Crystal  Symmetry  Theory  Volume [Å³ per atom]  expt.
Zn2PI  I-42d  r2SCAN+rVV10  25.2  -
orthorhombic Cl1 Ga1 Te1  No. 61  HSE06+D3  28.3  Cl1 Ga1 Te1 (Pnnm): volume 28.80 Å³/atom (diffraction)
Ag3InO6  C2/m  r²SCAN  13.0  -
tetragonal Be2 P4 Si1 Sn1  No. 82  r²SCAN  18.2  -
orthorhombic In2 Mg2 O5  No. 63  HSE06  11.0  -
orthorhombic Cu2 O4 Sr1  No. 72  r2SCAN+U  13.8  -
rhombohedral B3 Ba4 C9 Mg2 N9 O15  No. 146  HSE06  11.6  -
cubic calcium indate  No. 227  r²SCAN  14.3  -
NaHg8  I4/mmm  r²SCAN  26.1  -
orthorhombic Ca1 N2 O2 Zr2  No. 62  rev-vdW-DF2  12.8  -
Pd2B  R-3m  rev-vdW-DF2  12.8  Pd2B (Pnnm): volume 12.47 Å³/atom (diffraction)
LaP  P63/mmc  r²SCAN  28.1  LaP (Fm-3m): volume 27.18 Å³/atom (diffraction)
BiSbTe2Se2  Cm  r2SCAN+rVV10  31.2  -
KCdAs  Pbca  r²SCAN  29.7  -
triclinic rhenium sulfide selenide  No. 2  vdW-DF-cx  19.5  -
LiPdCrO4  P4122  r2SCAN+U  10.5  -
SrCaMn2Bi2H2  Pmma  HSE06  22.1  -
Na2Zn9Al8  R-3m  r²SCAN  16.9  -
SrMnO3  Pm-3m  r²SCAN  10.9  SrMnO3 (P63/mmc): volume 11.64 Å³/atom (diffraction)
cubic As6 H2 Si5  No. 217  r²SCAN  22.3  -
Re3Ru2OsB9  P-62m  r²SCAN  9.5  -
orthorhombic Hg1 Pt1 Zn1  No. 47  r2SCAN+rVV10  19.4  -
hexagonal As4 Se1 Ta5  No. 187  PBEsol  17.0  -
orthorhombic Ag3 Al10 Na4 Si4  No. 65  r²SCAN  19.0  -